Calculated properties

We ran TM on MgCaOS [P6₃mc] and found that its volume is 18.0 Å³/atom.
When Al₂Tm [Fd3̄m] is calculated with MACE-MPA-0 (machine-learned potential), the volume is 19.8 Å³/atom.
When WIrCo2 [Cmcm] (+1.6% biaxial strain in the (010) plane) is calculated with DFT-PBEsol, the volume is 12.5 Å³/atom.
When Rh₄Ta₄As₃P [Pm] is calculated with DFT-PBEsol, the volume is 14.8 Å³/atom.
We ran PET-MAD-S 1.6 (machine-learned potential) on kesterite Cu2ZnSiS4 [I-4] and found that its volume is 17.9 Å³/atom. In experiments on Cu2ZnSiS4 (Pmn21), the volume is 18.26 Å³/atom (296 K, diffraction).
We ran HSE06+D3 on Sn₂Hf₂S₅Se₃ [Pm] and found that its volume is 24.5 Å³/atom.
We ran DFT (r2SCAN) on Al₈As₃Sb₅ [R3m] (ordered, space group R3m, 38% unlike pairs) and found that its volume is 27.0 Å³/atom.
We ran hybrid DFT (HSE06) on MnIr [P4/mmm] (remark: doubtful) and found that its volume is 14.5 Å³/atom. In experiments on it, the volume is 13.53 Å³/atom (diffraction).
We ran PET-OMAD-S (machine-learned potential) on orthorhombic iron disilicide (at 2 GPa) and found that its volume is 12.0 Å³/atom. Experimentally, FeSi2 (Cmce) at ambient pressure has a volume of 12.54 Å³/atom (diffraction).
We ran hybrid DFT (HSE06) on CoTi₂ [I4/mmm] (+2.4% uniaxial deformation along [110]) and found that its volume is 15.0 Å³/atom. Experiment gives unstrained CoTi2 (Fd-3m) a volume of 12.70 Å³/atom (diffraction).
When Ni₄EuSb₂ [R3̄m] is calculated with DFT (r2SCAN), the volume is 17.4 Å³/atom.
When Sc2In3AlN6 [P3m1] (+2.4% biaxial strain in the (0001) plane) is calculated with hybrid DFT (HSE06), the volume is 11.8 Å³/atom.